{"compound": "L12 TiPd3", "method": "MACE-MPA-0 (machine-learned potential)", "bulk modulus K [GPa]": 194}
{"compound": "CoPt3GeSi3", "space_group": "Pm", "method": "PET-OMat-S (machine-learned potential)", "bulk modulus K [GPa]": 171}
{"compound": "LiRuCd2", "space_group": "Fm-3m", "method": "PET-OMat-S (machine-learned potential)", "bulk modulus K [GPa]": 86}
{"compound": "cubic SrSnO3", "method": "PET-OMAD-S (machine-learned potential)", "bulk modulus K [GPa]": 153}
{"compound": "LiSnSb", "space_group": "Cmc21", "method": "PET-OMAD-S (machine-learned potential)", "bulk modulus K [GPa]": 36}
{"compound": "HfCrN2", "space_group": "P4/mmm", "method": "PET-OMat-S (machine-learned potential)", "bulk modulus K [GPa]": 220}
{"compound": "Ru2GeSi", "space_group": "P21", "method": "SevenNet-l3i5 (machine-learned potential)", "bulk modulus K [GPa]": 144}
{"compound": "α-Si3N4", "space_group": "P31c", "method": "PET-MAD-S 1.6 (machine-learned potential)", "bulk modulus K [GPa]": 225, "measured": "bulk modulus = 228.5 GPa (powder, 295 K, X-ray diffraction under static compression to 48 GPa)"}
{"compound": "LaIn3", "space_group": "Pm-3m", "method": "PET-OMat-S (machine-learned potential)", "bulk modulus K [GPa]": 48}
{"compound": "cubic BaSO4", "method": "DFT (PBEsol)", "bulk modulus K [GPa]": 50, "measured": "BaSO4 (barite, Pnma): bulk modulus = 58.9 GPa"}
{"compound": "RuCoAl2", "space_group": "P4/mmm", "method": "DFT (PBEsol)", "bulk modulus K [GPa]": 204}
{"compound": "PdAgCoIn", "space_group": "P3m1", "method": "PET-OMat-S (machine-learned potential)", "bulk modulus K [GPa]": 102}
{"compound": "Sr6N2BiAs", "space_group": "Fm-3m", "system": "lattice fixed to that of Sr6N2BiSb", "method": "DFT (r2SCAN)", "bulk modulus K [GPa]": 44}
{"compound": "MgSnSe2", "space_group": "P4/mmm", "method": "DFT (PBE)", "bulk modulus K [GPa]": 53}
{"compound": "delafossite AgAlO2", "space_group": "R-3m", "method": "DFT (PBE)", "bulk modulus K [GPa]": 154}
{"compound": "Cd2Zn2S3Se", "space_group": "P3m1", "method": "SevenNet-l3i5 (machine-learned potential)", "bulk modulus K [GPa]": 56}
{"compound": "Zn2SnGeN4", "space_group": "Pc", "method": "PET-OMat-S (machine-learned potential)", "bulk modulus K [GPa]": 142}
{"compound": "Pd3Hg", "space_group": "Pm-3m", "method": "revPBE", "bulk modulus K [GPa]": 132}
{"compound": "Ti2Ni2AlP", "space_group": "R3m", "method": "PET-OMat-S (machine-learned potential)", "bulk modulus K [GPa]": 140}
{"compound": "bcc Fe", "method": "DFT (PBEsol)", "bulk modulus K [GPa]": 224, "measured": "bulk modulus = 172 GPa (α, 293 K)"}
{"compound": "Mg2Sn2S3Se", "space_group": "Pm", "method": "MACE-MPA-0 (machine-learned potential)", "bulk modulus K [GPa]": 58}
{"compound": "NiPdSi", "space_group": "F-43m", "system": "on the lattice of PtPdSi", "method": "PET-OMat-S (machine-learned potential)", "bulk modulus K [GPa]": 92}
{"compound": "CsCl-type YIr", "method": "rVV10", "bulk modulus K [GPa]": 128}
{"compound": "PtAuSn2", "space_group": "P-3m1", "method": "PET-OMat-S (machine-learned potential)", "bulk modulus K [GPa]": 91}